## ordered CuFeTe₁.₅S₀.₅ (C2)
HSE06 results
remark: not the ground state
largest single-site spin moment (m_max): 3.172 Bohr magnetons

## LiGaSeS (I2₁2₁2₁), -0.75% biaxial strain in the (001) plane
GW (G0W0 from HSE06) results
calculated minimum direct energy gap: 4.500 eV

## TlSiS3 (P-31m), +1.5% biaxial strain in the (0001) plane, other dimensions held
vdW-DF3-opt1 results
total energy per atom referenced to zero strain: 3.563 meV/atom
direction-averaged in-plane stress σip (positive for tension): 1.782 GPa

## MnIr₃ (Pm3̄m)
LDA results
density of electronic states g(E) within roughly 0.2 eV on either side of the Fermi level: 0.919 states/eV per atom
avg. Fermi velocity vF: 4.618 10⁵ m/s
spin polarization P close to the Fermi level: 17.38 %
largest single-site spin moment (m_max): 1.857 Bohr magnetons

## GaAl4As3Sb2 (R3m)
PET-OMAD-S (machine-learned potential) results
average volume per atom: 25 Å3/atom

## EuGe2-type BaSi₂, at 4 GPa
LDA results
average volume per atom: 23 Å3/atom
experimental value: BaSi2 (P-3m1) at ambient pressure: volume = 25.20 Å³/atom (diffraction)

## LiTiRhPb (F4̄3m), +0.5% uniaxial strain along [001]
r2SCAN results
calculated bandgap: 1.2 eV

## wolframite-type GaTaO₄ (P2/c)
r2SCAN results
total (electronic + ionic) dielectric constant: 21

## Cs3F2I (P-3m1)
r²SCAN+SOC results
calculated minimum direct energy gap: 3.478 eV

## ZrO₂ (C2/m)
r2SCAN results
remark: without LO-TO splitting
ω_max(Γ): 814 1/cm
experimental value: ZrO2 (monoclinic, P21/c): highest zone-centre phonon = 753 cm⁻¹ (powder, Raman spectroscopy)

## ordered In₀.₇₅Ga₀.₂₅Se₀.₂₅S₀.₇₅ (Pm), -3% biaxial strain in the (001) plane
TASK results
calculated bandgap: 2.5 eV

## V₂O₅ (P1̄), at 3 GPa
HISS results
average volume per atom: 12 Å3/atom
experimental value: V2O5 (Pmmn) at ambient pressure: volume = 12.91 Å³/atom (diffraction)

## TbFe₂B₂ (I4/mmm)
HSE12 results
magnetic moment per atom: 1.7 Bohr magnetons per atom

## ordered Ge₀.₄Sn₀.₆ (R3m), +4.5% biaxial strain in the (0001) plane
r2SCAN results
remark: without LO-TO splitting
ω_max(Γ): 216 1/cm

## ordered ZnSe₀.₅Te₀.₅ (P4/mmm)
LDA results
heat of formation: -0.2 eV/atom

## MoZn2Al (P4/mmm)
PBEsol results
elastic Debye temperature θD: 429.9 K